At the r²SCAN level, La$_2$Ni$_3$Si [Fmmm] shows a ΔH$_f$ of -0.5 eV atom⁻¹.
According to r²SCAN+rVV10, Ba$_8$Rh$_3$Pd [R$\bar{3}$m] has a zz component of the Rh electric-field-gradient tensor in its principal axis system of -3.20 ×10²¹ V/m², a η of the EFG at Rh of 0.11, a zz component of the Pd electric-field-gradient tensor in its principal axis system of -4.02 ×10²¹ V/m², a η of the EFG at Pd of 0.00, a magnitude of the Pd quadrupole coupling constant of 64.2 MHz and a highest Pd NQR frequency of 19.3 MHz.
At the r²SCAN level, LaNiAl6 [P4/mmm] shows a ⟨q$_{Bader}$⟩(La) of 1.30 e, a ⟨q$_{Bader}$⟩(Ni) of -3.18 e and a ⟨q$_{Bader}$⟩(Al) of 0.41 e.
At the r²SCAN level, Nb$_2$V$_3$Cr [R$\bar{3}$m] shows a CIE L* of 83, a color coordinate a* of -2, a CIELAB b* of 2 and a CIELAB chroma C* of 3.
According to r²SCAN, Al$_2$CrS$_4$ [I$\bar{4}$] has a mean atomic volume of 22 Å³/atom.
According to HSE, Cs$_2$KCoCl$_6$ [Immm] has a calculated VBM–CBM gap of 2.3 eV.
According to r²SCAN, LiNp$_2$MoO$_8$ [Cmmm] has a net magnetization of 0.0 μ_B/atom.
According to r²SCAN, Ag2(PF6)F2 [P-3m1] has a density of states at the Fermi level of 0.081 per eV per atom.
At the r²SCAN shifted to the HSE06 gap level, KNa$_3$Pa$_2$S$_6$ [C2/m] shows a refractive index n (λ → ∞) of 2.13, an ε$_∞$ of 4.52, a real part of the complex refractive index at 589 nm of 2.34, a zero-frequency electronic birefringence Δn(0) of 0.146, a birefringence at 589 nm of 0.330 and a threshold energy for direct absorption of 1 per micrometer of 2.12 eV.
According to r²SCAN+rVV10, (NH$_4$)$_2$Mg$_3$(HPO$_4$)$_4$·8H$_2$O [P$\bar{1}$] has a ΔH$_f$ of -1.6 eV atom⁻¹.
Experimentally, C6H7NO2 (P-1) has a volume of 9.00 Å³/atom (153 K, diffraction). According to r²SCAN+rVV10, C$_6$H$_7$NO$_2$ [P$\bar{1}$] has a mean atomic volume of 9 Å³/atom.
According to r²SCAN, Ra2PaAmO6 [Fm-3m] has an electron effective mass for density of states calculations of 5.7 m_e, an effective density of states in the conduction band at room temperature of 3.4e+20 cm^-3, a ΔE to next CB (same spin) of 0.83 eV, an effective mass (holes) of 18 m_e, a hole DOS mass m$_{dh}$ of 26 m_e and a N$_V$ (300 K) of 3.3e+21 cm^-3.
According to r²SCAN, CaPdAs [P$\bar{6}$m2] has a ΔH$_f$ of -1.1 eV atom⁻¹.
According to r²SCAN, LaTa2Co9 [R-3m] has an unsigned on-site spin magnetic moment (La, w/ SOC) of 0.19 μB and an unsigned on-site spin magnetic moment (Ta, w/ SOC) of 0.17 μB.
According to r²SCAN, TiTaGeC [P63mc] has a mean atomic volume of 14 Å³/atom.
As measured, Sr3ZnCoO6 (R-3c) has a volume of 13.04 Å³/atom (295 K, diffraction). According to r²SCAN+U, Sr$_3$ZnCoO$_6$ [C2/c] has a mean atomic volume of 13 Å³/atom.